r²SCAN predicts that Nb2Rh2B3 (P-3) has a density of 8.76 g/cm³, an energy above competing phases of 130 meV/atom, a cohesive energy of 6.61 eV/atom and a states at Fermi level of 0.35 per eV per atom.
r²SCAN gives Zn2MoO5 (C2/c) a volume of 15 Å³/atom.
an optimally tuned hybrid (PBE-based) predicts that K2TiSi3O9 (P63/m) has a calculated excess of the least direct gap over the band gap, by the optimally tuned hybrid of 0.00 eV, a tuned share of exact exchange at short range of 32.1 % and a spread of the Wannier function that it's tuned on of 0.96 Å².
r²SCAN gives La<sub>3</sub>Rh<sub>2</sub>Pt (P6<sub>3</sub>/mcm) a volume of 25 Å³/atom.
r²SCAN gives scheelite-type ZrGeO<sub>4</sub> a bulk modulus of 228 GPa. Experiment gives ZrGeO4 (I41/a) a bulk modulus of 238 GPa (high-pressure angle-dispersive powder X-ray diffraction).
r²SCAN gives SrIr<sub>2</sub>O<sub>5</sub> (Cmcm) a largest atomic moment of 0.38 μB, a magnetisation of 0.00 T and a lead of parallel spins over the best other order of -16 meV per magnetic atom.
r²SCAN gives K<sub>2</sub>Co<sub>2</sub>O<sub>3</sub> (C2/m) a density of 3.37 g/cm³, an energy above competing phases of 111 meV/atom and a cohesive energy of 4.07 eV/atom.
r²SCAN gives GeSe2S (Cc) a density of 3.99 g/cm³, an energy above competing phases of 34 meV/atom and a cohesive energy of 3.20 eV/atom.
r²SCAN+rVV10 predicts that SnCF<sub>8</sub> (Pc) has a density of 3.49 g/cm³, an energy above competing phases of 37 meV/atom and a cohesive energy of 4.14 eV/atom.
r²SCAN+U predicts that V3(PO4)2 (Cmce) has a largest atomic moment of 2.19 μB, a magnetisation of 0.00 T and a lead of parallel spins over the best other order of -207 meV per magnetic atom.
derived from G0W0@HSE06 gives CsAsTe (I-4) (start: HSE06) a widening of HSE06's gap by G0W0 of 0.85 eV.
r²SCAN predicts that ThOsSiO (P4/nmm) has a net moment of 0.0 μB/atom.
r²SCAN+rVV10 gives NiRh4Bi5 (Cmcm) a calculated band gap of 0.0 eV.
r²SCAN+rVV10 predicts that Si<sub>3</sub>S<sub>7</sub> (P1) has a density of 2.03 g/cm³, an energy above competing phases of 15 meV/atom and a cohesive energy of 4.26 eV/atom.
r²SCAN gives Y<sub>3</sub>NiBSe<sub>7</sub> (P6<sub>3</sub>) an energy of formation of -1.4 eV/atom.
vdW-DF3-opt2 predicts that hexagonal Bi2Ge2Te5 (P-3m1) has a calculated least direct gap of 0.52 eV.
r²SCAN+rVV10 gives Sc<sub>2</sub>MgGeP<sub>4</sub> (P2<sub>1</sub>) a volume of 21 Å³/atom.
r²SCAN predicts that SrSc<sub>2</sub>O<sub>2</sub> (I4/mmm) has an energy of formation of -2.5 eV/atom.
r²SCAN gives the (111) surface of Ba2HF3 (Pn-3m) an ionization energy of 4.4 eV.
r²SCAN+rVV10 predicts that K2CrSe3 (C2/c) has an energy of formation of -1.0 eV/atom.
r²SCAN+rVV10 gives AuTaWTe4I (C2/m) (no spin) a density of 8.82 g/cm³, a cohesive energy of 4.17 eV/atom and a states at Fermi level of 0.275 per eV per atom.
r²SCAN+rVV10 predicts that Ni2ZrS4 (Cmmm) has a net moment of 0.0 μB/atom.
r²SCAN+U predicts that Cu<sub>2</sub>Mg<sub>2</sub>CdNiV<sub>4</sub>O<sub>16</sub> (C2/m) has a density of 4.55 g/cm³.
r²SCAN predicts that Ca<sub>3</sub>Sc<sub>2</sub>O<sub>6</sub>(10-11) surface (R-3c) (remark: may be polar) has a surface energy of 1.3 J/m2.
HSE06 gives Ag<sub>5</sub>Fe<sub>3</sub>F<sub>14</sub> (R-3m) a calculated band gap of 2.6 eV.
r²SCAN gives K<sub>2</sub>Ba<sub>2</sub>GaGe<sub>2</sub> (Pmmn) a net moment of 0.0 μB/atom.
r²SCAN+DMFT at 600 K with a fixed double counting predicts that Ru<sub>2</sub>CrSi (Fm-3m) (double counting: fixed, bands: r2scan, kelvin: 600) has a magnetic ions' share of the states at the poorer edge of the gap by DMFT, taken as 0 if there is no gap or a wide band sets it of 43 %.
r²SCAN predicts that BeB<sub>2</sub>O<sub>4</sub> (P2<sub>1</sub>/m) has a volume of 7 Å³/atom.
r²SCAN+U gives Ba<sub>2</sub>GaF<sub>7</sub> (C2/c) (NSP calculation) a density of 5.01 g/cm³.
r²SCAN gives Nb<sub>8</sub>V<sub>3</sub>N<sub>12</sub> (R-3m) a volume of 10 Å³/atom.
G0W0@HSE06 with spin-orbit coupling gives SrSbAs2 (C2/m) (start: HSE06) a margin of the class by G0W0 of 0.31 eV, an inversion energy by G0W0 (negative if inverted) of -0.31 eV and a lasting inversion energy by G0W0 of -0.31 eV.
r²SCAN predicts that BaMnNb<sub>4</sub>O<sub>8</sub> (P4/m) has a shear modulus of 90 GPa and a Young's modulus of 233 GPa.